Simulation summary

DFT (PBEsol) run on Hf1 O8 Zr3 (R3̄m), pressure: 5 GPa finished: lattice constant a = 3.553 Å, lattice constant c = 34.81 Å, density = 7.596 g/cm³, mean distance to the nearest neighbour = 2.170 Å, shortest distance from Zr to its first shell of neighbours = 2.177 Å, longest distance from Zr to its first shell of neighbours = 2.186 Å
DFT (PBEsol) run on As1 In2 P1 (P4̄m2) finished: bulk modulus = 61 GPa
optB86b-vdW run on YMn3Nb3Ge6 (P6mm) (remark: doubtful: it includes the strain energy of another functional's geometry) finished: formation energy = -0.33 eV per atom
PBEsol+D3(BJ) run on zincblende tin carbide (F4̄3m) finished: calculated band gap = 0.90 eV
DFT (r2SCAN) run on Ag1 Al1 Cu1 Pt1 (Pmmm), -1% uniaxial deformation along [010] finished: volume = 14.4 Å³ per atom
DFT (PBEsol) run on Cu1 O8 Sc1 W2 (C2/c) finished: formation energy = -2.28 eV per atom
DFT (PBEsol) run on Mo3P (I-42m), +1.6% uniaxial strain along [100] finished: lattice constant c = 4.782 Å, density = 9.248 g/cm³, mean distance to the nearest neighbour = 2.456 Å, shortest distance from Mo to its first shell of neighbours = 2.427 Å, longest distance from Mo to its first shell of neighbours = 3.219 Å, mean transverse strain = -0.534 %; vs measured: unstrained Mo3P (tetragonal, I-42m): density 9.14 g/cm³; unstrained Mo3P (α-V3S type, I-42m): a = 9.794, c = 4.827 Å
DFT (r2SCAN) run on Nb1 S8 Ti1 V2 (Pm) finished: magnetic moment = 0.20 μB per atom
HSE06@PBE run on zinc aluminum selenide (I4̄), -3% uniaxial deformation along [001] finished: calculated band gap = 2.97 eV; vs measured: unstrained ZnAl2Se4 (I-4): band gap 3.52 eV (13 K, optical energy gap)
DFT (r2SCAN) run on C3 Si2 Ta1 (P3m1) finished: volume = 11.6 Å³ per atom
PET-MAD-S 1.6 (machine-learned potential) run on CuGaSe2 (P4/mmm), +3% uniaxial strain along [001] finished: energy relative to the unstrained cell = 4.187 meV/atom, uniaxial stress, positive in tension = 2.330 GPa
DFT (PBEsol) run on Mg14 Na1 Nb1 (P6̄m2), (112̄0)-plane biaxial strain: +3% (remark: doubtful) finished: energy relative to the unstrained cell = 7.976 meV/atom
GFN1-xTB (tight binding) run on As2 In3 P1 (P3m1) finished: elastic constant C44 = 13.92 GPa, Poisson's ratio (Hill average) = 0.369, Vickers hardness (empirical estimate) = 2.501 GPa, longitudinal speed of sound in a polycrystal = 3.881 km/s, transverse speed of sound in a polycrystal = 1.770 km/s, elastic Debye temperature = 196.8 K
DFT (PBEsol) run on half-Heusler magnesium silver antimonide (remark: without LO-TO splitting) finished: highest zone-center phonon = 180 cm⁻¹
vdW-DF-cx run on 1T-hafnium diselenide finished: calculated smallest direct gap = 1.346 eV; vs measured: smallest direct gap 2.02 eV (1T, reflectivity)
DFT (PBE) run on Br3 Cl3 Rb2 Te1 (R3m) finished: calculated band gap = 2.17 eV
LAK run on silicon carbide (P6̄m2) finished: electron effective mass = 0.45 electron masses; vs measured: SiC (phase not stated): electron mass 0.6 m_e (mean value)
DFT (PBEsol) run on K1 Mg1 Sb1 (P4/nmm), (110)-plane biaxial strain: -4.5% finished: calculated smallest direct gap = 1.241 eV
MACE-MPA-0 (machine-learned potential) run on Cs1 O2 Y1 (P6₃/mmc) finished: volume = 19.0 Å³ per atom
PET-MAD-S 1.6 (machine-learned potential) run on SnGe2N4 (R3m) finished: bulk modulus = 211 GPa
MACE-MPA-0 (machine-learned potential) run on Cl1 Mn2 N1 (P4̄m2) finished: formation energy = -0.29 eV per atom
DFT (PBEsol) run on Al1 Ga1 In1 Sb3 (P3m1), -1% uniaxial deformation along [11̄00] finished: lattice constant a = 4.401 Å, lattice constant c = 10.87 Å, density = 5.213 g/cm³, mean distance to the nearest neighbour = 2.678 Å, shortest distance from Ga to its first shell of neighbours = 2.657 Å, longest distance from Ga to its first shell of neighbours = 2.686 Å
PET-OMat-S (machine-learned potential) run on TiPtNi2Si4 (Pm), +0.75% uniaxial strain along [001] (remark: doubtful: it relaxed to a cell whose proportions differ from the given one's by over 8%) finished: volume = 13.9 Å³ per atom
SCAN run on Al1 In1 O4 Zn1 (R3m) finished: electron effective mass = 0.28 electron masses
optB86b-vdW run on NaNbO3 (R3c), -1.5% uniaxial strain along [0001] (remark: doubtful) finished: electron effective mass = 0.97 electron masses
DFT (PBE) run on Li1 P1 Se2 (Cc) (remark: doubtful) finished: mean electronic relative permittivity = 9.089, long-wavelength refractive index (mean over directions) = 3.015
DFT (PBEsol) run on BaLu2Ti (P-6m2), on the lattice of BaLu2Zr finished: mean distance to the nearest neighbour = 3.182 Å, mean distance from the Ti site to its 12 nearest neighbours = 3.276 Å
DFT (PBEsol) run on Co4 Pd1 Pt3 (Pmmm), pressure: 16 GPa finished: magnetic moment = 1.05 μB per atom
hybrid DFT (HSE06) run on Janus SnSSe finished: calculated smallest direct gap = 1.892 eV
HSE06@PBE run on Ga6 N5 P1 (P31m), (0001)-plane biaxial strain: +1.5% finished: calculated smallest direct gap = 2.333 eV
RPBE run on Al3GaSb2As2 (Fmm2) finished: volume = 27.5 Å³ per atom
DFT (PBEsol) run on TaWMo2N4 (Pmm2) finished: density of states within about 0.4 eV of the Fermi level = 0.470 states/eV per atom